Simulation summary

Task: estimate the HSE06 result for Rb2Mn2US6 (C2/m).
Answer: calculated band gap 0.06 eV

Q: What does HSE06 give for K2RbSbCl6 (R3, #146)?
A: The calculated band gap is 4.53 eV.

Q: What does GW (G0W0 from r²SCAN) give for chalcopyrite ZnSiP2?
A: The calculated band gap is 2.19 eV.
Experiment gives it a band gap of 2.07 eV (experimental pseudodirect gap quoted from Landolt-Börnstein).

Task: estimate the HSE06 result for CrZrTiO6 (P42nm).
Answer: calculated band gap 1.70 eV

Q: What does r2SCAN give for CuCoLa2Ge4 (Amm2, #38)?
A: The calculated band gap is 0.00 eV.

Q: What does HSE06 give for NpCs3F7 (Cm, #8)?
A: The calculated band gap is 4.27 eV.

Task: estimate the r2SCAN result for MnCaGe3 (P6_3/mmc, #194).
Answer: calculated band gap 0.00 eV

Q: What does HSE06 give for La8GeSe7 (Fm-3m, #225)?
A: The calculated band gap is 0.00 eV.

Q: What does GW (G0W0 from r²SCAN) give for beta-Mo2HfO8 (C2/c, #15)?
A: The calculated band gap is 4.84 eV.

Task: estimate the HSE06 result for Mn3Si2Se6 (P-31c, #163).
Answer: calculated band gap 2.18 eV

Q: What does HSE06 give for MgSeO3·6H2O (R3, #146)?
A: The calculated band gap is 6.66 eV.

Q: What does HSE06 give for GaBiSrS4 (P2_1/m, #11)?
A: The calculated band gap is 2.43 eV.

Task: estimate the r2SCAN result for SnPtIrSc (F-43m, #216).
Answer: calculated band gap 0.00 eV

Q: What does HSE06 give for Hg2In2PaI6 (C2/m)?
A: The calculated band gap is 2.56 eV.

Q: What does r2SCAN give for RhLi2NaF6 (R3, #146)?
A: The calculated band gap is 2.80 eV.

Q: What does HSE06 give for C9H20Cl4N4O2Si (P21)?
A: The calculated band gap is 5.09 eV.